Formula & Space group & Case & Method & Remark & Calculated energy gap [eV] & expt. \\
\hline
Mg2TiSnO6 & R3 & - & B3LYP & - & 5.08 & - \\
CaMg2N2 & P-3m1 & - & DFT (PBEsol) & - & 2.15 & band gap = 3.2 eV (trigonal P-3m1, powder, 300 K, diffuse reflectance) \\
tetragonal AlPt$_3$ & I4/mcm, tetragonal & - & DFT-LDA & - & 0.00 & - \\
hexagonal ordered Si$_{0.5}$Ge$_{0.5}$ & P$\bar{6}$m2, hexagonal & (0001) plane strained biaxially by +2.4% & DFT-LDA & - & 0.23 & Si0.5Ge0.5 (alloy, amorphous): optical gap = 1.45 eV (film, hydrogenated a-Si,Ge:H, about 50 at.% Ge, glow discharge, Tauc plot) \\
cubic PtSiTi & F$\bar{4}$3m, cubic & same cell size and shape as HfPtSi & GW (G₀W₀@PBE) & - & 1.18 & - \\
rock-salt LaP & Fm$\bar{3}$m, cubic & uniaxial strain ε = -0.75% along [001] & SCAN & doubtful: the gap is so narrow that the bands may be crossed or inverted & 0.07 & - \\
trigonal ordered Sc$_{0.5}$Ga$_{0.5}$N & P3m1, trigonal & same cell size and shape as ScInN$_2$ & HSE06 hybrid DFT & - & 2.47 & - \\
LiZnP & F-43m & - & GW (G₀W₀@PBEsol) & - & 1.78 & band gap = 2.04 eV (optical measurement at room temperature) \\
3C-CSi & F$\bar{4}$3m, cubic & uniaxial strain ε = -2% along [110] & revPBE+D3(BJ) & - & 1.12 & unstrained CSi (3C, F-43m): band gap = 2.39 eV (298 K) \\
zinc-blende AlN & - & - & GW (G₀W₀@PBEsol) & - & 4.77 & band gap = 5.4 eV (zincblende, 298 K) \\
Cs2NaSbCl6 double perovskite & Fm-3m & - & HSE06 hybrid DFT & - & 3.90 & - \\
CaC2-type C$_2$Lu & I4/mmm, tetragonal & - & DFT (PBE) & - & 0.00 & band gap = 0 eV (a metal, no gap) \\
cubic Mg$_2$Si & - & uniaxial strain ε = +0.8% along [111] & B3LYP & - & 1.18 & unstrained Mg2Si (cubic, Fm-3m): band gap = 0.77 eV \\
tetragonal Ag$_3$Ti & P4/mmm, tetragonal & - & DFT (PBEsol) & - & 0.00 & - \\
trigonal GeSSe & P3m1, trigonal & uniaxial strain ε = -1.5% along [0001] & DFT-LDA & - & 0.00 & - \\
fluorite-type F$_2$Sr & - & at 6 gigapascals & GW (G₀W₀@PBE) & - & 10.58 & - \\
Al2BAs3 & P3m1 & +3.6% shear strain between [1-100] and [0001] & DFT (PBEsol) & - & 0.36 & - \\
tetragonal Au & I4/mmm, tetragonal & - & DFT (PBE) & - & 0.00 & Au (Fm-3m): band gap = 0 eV (a metal, no gap) \\
cubic AuTa$_3$ & Fm$\bar{3}$m, cubic & - & DFT (PBEsol) & - & 0.00 & AuTa3 (A15, Pm-3n): band gap = 0 eV (a metal, no gap) \\
PtAgCu2 & I-4m2 & - & DFT (PBE) & - & 0.00 & - \\
rhombohedral LiS$_2$Y & R$\bar{3}$m, rhombohedral & - & HSE06@PBE & - & 2.88 & - \\
ScPbSe2 & P4/mmm & - & revPBE & - & 0.00 & - \\
tetragonal GeO$_2$ & - & (001) plane strained biaxially by +1.5% & HSE06@PBE & - & 3.27 & unstrained GeO2 (rutile, P42/mnm): band gap = 4.68 eV (10 K, optical absorption) \\
marcasite-type As$_2$Ru & - & (100) plane strained biaxially by -2.25% & GW (G₀W₀@PBEsol) & - & 0.73 & unstrained As2Ru (Pnnm): optical gap = 0.8 eV (300 K, direct, approximate) \\
rhombohedral CaMgO$_6$Si$_2$ & R$\bar{3}$, rhombohedral & - & DFT (PBEsol) & - & 5.24 & - \\
Na2O & Fm-3m & -2% uniaxial strain along [001] & HSE06 hybrid DFT & - & 3.44 & - \\
cubic C & Fd$\bar{3}$m, cubic & (001) plane strained biaxially by +0.8% & DFT (PBE) & - & 3.89 & unstrained C (diamond, Fd-3m): band gap = 5.5 eV (300 K) \\
rhombohedral AlLaO$_3$ & - & - & mBJ & - & 4.54 & band gap = 5.6 eV (perovskite) \\
chalcopyrite GeMgP$_2$ & - & - & HSE06@PBE & - & 2.05 & GeMgP2 (sphalerite, F-43m): band gap = 2.0 eV \\
rock-salt SSr & Fm$\bar{3}$m, cubic & (001) in-plane biaxial strain of +1.5%, no out-of-plane cell relaxation & GW (G₀W₀@PBE) & - & 3.93 & unstrained SSr (Fm-3m): band gap = 4.1 eV \\
cubic antiperovskite BiNSr$_3$ & - & - & DFT (PBEsol) & - & 0.17 & optical gap = 0.89 eV (at an unstated temperature, by diffuse reflectance, on a powder) \\
BN & F-43m & +1.2% uniaxial strain along [110] & GW (G₀W₀@PBE) & - & 5.87 & unstrained BN (zincblende, F-43m): band gap = 6.4 eV (300 K, indirect) \\